CsZnBP2O8 (P-1): calculated and measured properties

Volume
- calculated, LDA: 13.64 Å³/atom
- calculated, r2SCAN: 14.41 Å³/atom
- calculated, MACE-MPA-0 (machine-learned potential): 15.33 Å³/atom
- lab: 14.38 Å³/atom (diffraction)

Density
- calculated, r2SCAN: 3.54 g/cm³
- calculated, LDA: 3.738 g/cm³
- lab: 3.545 g/cm³ (triclinic, calculated from X-ray cell)